compound & space group & case & theory & remark & result & lab value \\
\hline
PbSrRu2O6 & Amm2 & - & SCAN & - & electronic DOS in a window of about ±0.2 eV centered on the Fermi energy 0.507 states/eV per atom & - \\
MgCd$_{2}$ZnO$_{4}$ & P3m1 & - & SevenNet-0 (machine-learned potential) & without LO-TO splitting & highest Γ-point phonon frequency 541 1/cm & - \\
Zr$_{2}$TaNbS$_{4}$Se$_{4}$ & - & 2D sheet, biaxially strained in plane by +1.5% & PBEsol & doubtful & work function 5.26 eV & - \\
Ge$_{4}$SSe$_{3}$ & Pmmm & - & PET-OMAD-S (machine-learned potential) & - & arithmetic mean of the Voigt and Reuss shear moduli 32.62 GPa; Hill Young's modulus E$_{H}$ 83.50 GPa & - \\
PbGeSSe & Pmc21 & -1% biaxial strain in the (010) plane & PBEsol & - & strain energy per atom 1.166 meV per atom; ⟨σ$_{∥}$⟩ (tension positive) -0.738 GPa & - \\
LaZrNO$_{2}$ & Pmma & - & PBE & - & formation energy per atom -2.65 eV/atom & - \\
LaLuS$_{3}$ & P2$_{1}$/m & - & PBE & - & theoretical density 5.502 g cm⁻³; mean nearest-neighbor separation 2.737 Å; a 6.887 Å; cell parameter along the b axis 4.254 Å; c lattice constant 8.484 Å; mean first-shell distance at the S site 2.791 Å & - \\
SrHg & Pm-3m & - & PW91 & - & electronic DOS in a window of about ±0.2 eV centered on the Fermi energy 0.689 states/eV per atom; ⟨v$_{F}$⟩ 6.017 10⁵ m/s & - \\
PbAs$_{2}$S$_{2}$Te$_{2}$ & R$\bar{3}$m & - & LDA & - & arithmetic mean of the Voigt and Reuss shear moduli 30.57 GPa; Hill Young's modulus E$_{H}$ 76.45 GPa; elastic stiffness coefficient c$_{11}$ 111.5 GPa; elastic stiffness coefficient c$_{12}$ 27.80 GPa; elastic stiffness coefficient c$_{13}$ 34.19 GPa & - \\
MgZn$_{4}$O$_{5}$ & I$\bar{4}$m2 & - & PBEsol & - & hole conductivity effective mass (directional harmonic mean) 0.624 m_0 & - \\
Al$_{3}$As$_{2}$Sb & I$\bar{4}$m2 & - & LDA & - & atomic volume 24.2 Å³ per atom & - \\
Na$_{3}$Fe$_{3}$PtO$_{8}$ & R$\bar{3}$m & constrained to the Na$_{3}$Fe$_{3}$NiO$_{8}$ lattice & PBE & - & total magnetic moment per atom 0.94 Bohr magnetons per atom & - \\
Ge$_{3}$Si$_{5}$ & Cmm2 & - & HSE06 & - & calculated band gap E$_{g}$ 0.98 eV & - \\
Ti$_{4}$Si$_{3}$Ge & P2/m & ε$_{biax}$ = +2.4% in the (001) plane & PET-OMat-S (machine-learned potential) & - & atomic volume 15.5 Å³ per atom & - \\
FeS & P6$_{3}$/mmc & - & PBE & - & electronic DOS in a window of about ±0.2 eV centered on the Fermi energy 1.045 states/eV per atom; ⟨v$_{F}$⟩ 2.684 10⁵ m/s & - \\
rocksalt CrN & - & -1% uniaxial strain parallel to [111] & PBE & not the ground state & a 4.145 Å; theoretical density 6.155 g cm⁻³; mean nearest-neighbor separation 2.073 Å; min. N–1NN distance 2.073 Å; largest N–ligand distance in the first coordination shell 2.073 Å; average lateral strain 0.286 % & unstrained CrN (cubic rock salt, Fm-3m): a = 4.15 Å (300 K); unstrained CrN (fcc, Fm-3m): density 6.14 g/cm³ \\